Within r2SCAN meta-GGA, Zr3Ti3C2N4 (Cm) (+2% uniaxial strain along [010]) is found to have a density of states N(E) averaged over approximately E_F ± 0.4 eV of 0.336 states/eV per atom, a strain energy of 5.583 meV per atom and a tension-positive uniaxial stress of 8.146 GPa.

Within PW91, aluminium oxide (R3m, No. 160) is found to have a lowest zone-center optical phonon frequency (negative if imaginary) of 221.4 1/cm.

Within mBJ, Al₃ScO₆ (R3, No. 146) is found to have an effective mass of electrons of 3.66 m_0.

Nb3VWC5 (R3m) was studied in DFT (PBEsol), where its density of states N(E) averaged over approximately E_F ± 0.2 eV equals 0.457 states/eV per atom.

Within DFT (PBEsol), VTiHf₂O₈ (P2, No. 3) (-1.2% uniaxial strain along [010]) (remark: doubtful) is found to have a density of states N(E) averaged over approximately E_F ± 0.4 eV of 0.275 states/eV per atom and a DOS spin polarization near E_F of 97.03 %.

TiFe₂PbO₆ (R3, No. 146) (on the lattice of PbFe2SnO6) was studied in DFT (PBE) (remark: doubtful), where its effective mass of electrons equals 4.36 m_0.

In experiments on ZrN (Fm-3m), the plasma energy is 8.07 eV (at room temperature, by spectroscopic ellipsometry, on an epitaxial film). Within DFT (PBE), rock-salt zirconium mononitride is found to have a density of states N(E) averaged over approximately E_F ± 0.2 eV of 0.342 states/eV per atom, a Fermi velocity averaged over the Fermi surface of 9.987 10⁵ m/s, an unscreened plasma energy averaged over polarisation directions of 8.688 eV and a directionally averaged resistivity–mean free path product of 6.753 10⁻¹⁶ Ω m².

Al₅Cu₃ (Pm, No. 6) (+1% uniaxial strain along [100]) was studied in DFT (PBE) (remark: doubtful), where its strain energy equals 0.611 meV per atom.

Measurements on unstrained NiAl3 (ε, Pnma) find a density of 3.95 g/cm³. Within DFT (PBE), nickel trialuminide (R3̄m, No. 166) (-0.75% uniaxial strain along [0001]) is found to have an a-axis length of 2.871 angstrom, a c-axis length of 24.45 angstrom, a ρ_calc of 3.985 g/cm³, a mean NN distance of 2.546 angstrom, a shortest Al nearest-neighbour distance of 2.461 angstrom and a longest Al bond length in the first coordination shell of 2.871 angstrom.

Within DFT (PBEsol), Fe2Pt3Pd3 (P4mm) is found to have an average volume per atom of 14.2 A^3/atom.

Within PET-OMat-S (machine-learned potential), Au₂Sr₃ (R3̄, No. 148) (+2.25% shear strain between [0001] and [11-20]) is found to have a strain energy of 0.570 meV per atom and a shear stress σ_s of 0.235 GPa.

HfSi5N8 (Pm) was studied in PET-MAD-S 1.6+D3(BJ) (machine-learned potential), where its average volume per atom equals 11.3 A^3/atom.

Within DFT (PBEsol), Na6GeO (P-6m2) is found to have a formation energy of -0.31 eV/atom.

A 2D form of germanium(IV) fluoride was studied in PBE0, where its calculated band-gap energy equals 7.32 eV.

Experiment gives KTaO3 (Pm-3m) a band gap of 3.5 eV (perovskite, approximate). cubic potassium tantalum oxide was studied in GW (G₀W₀@PBE), where its calculated band-gap energy equals 3.19 eV.

Fe₆Ta₇ (R3̄m, No. 166) (+1.6% biaxial strain in the (0001) plane) was studied in DFT (PBE), where its total magnetic moment per atom equals 0.51 μ_B/atom.

Within DFT-LDA, InAuO (Cmme) is found to have a ρ_calc of 9.611 g/cm³, a mean NN distance of 2.100 angstrom, an a-axis length of 6.101 angstrom, a cell length b of 8.447 angstrom, a c-axis length of 4.396 angstrom and a mean bond length between the Au site and its 2 nearest neighbours of 2.002 angstrom.

In the lab, Al0.75Ga0.25N (alloy, wurtzite, P63mc) shows a band gap of 5.25 eV (film, 300 K, deep-UV photoluminescence). Within GW (G₀W₀@PBEsol), Al₃GaN₄ (P3m1, No. 156) (-0.5% biaxial strain in the (0001) plane) is found to have a calculated lowest direct bandgap of 4.861 eV.

Within r2SCAN+rVV10, PbCdSe2 (P-6m2) is found to have a ρ_calc of 5.730 g/cm³, a mean NN distance of 2.700 angstrom, an a-axis length of 4.295 angstrom, a c-axis length of 17.33 angstrom and a mean bond length between the Cd site and its 3 nearest neighbours of 2.556 angstrom.

Nb₄LiO₅F (P4/mmm, No. 123) was studied in r2SCAN meta-GGA, where its density of states N(E) averaged over approximately E_F ± 0.4 eV equals 0.203 states/eV per atom.

Cu₂NiPt (R3m, No. 160) (+1% biaxial strain in the (10-10) plane) was studied in MACE-MPA-0 (machine-learned potential), where its strain energy equals 2.204 meV per atom and its average of the two in-plane principal stresses (tension taken as positive) equals 2.696 GPa.

Pt4SiGe3 (Pm) (+2% biaxial strain in the (001) plane) was studied in r2SCAN meta-GGA, where its longest Pt bond length in the first coordination shell equals 3.083 angstrom and its strain perpendicular to the (001) plane equals -2.013 %.

AgNaH₂O₂ (Pm, No. 6) was studied in MACE-MPA-0 (machine-learned potential) (remark: without LO-TO splitting), where its highest optical phonon frequency at Γ equals 3668 1/cm.

Within PW91, Si₄Ge₃ (C2/m, No. 12) (remark: doubtful: it includes the strain energy of another functional's geometry) is found to have a formation energy of 0.40 eV/atom.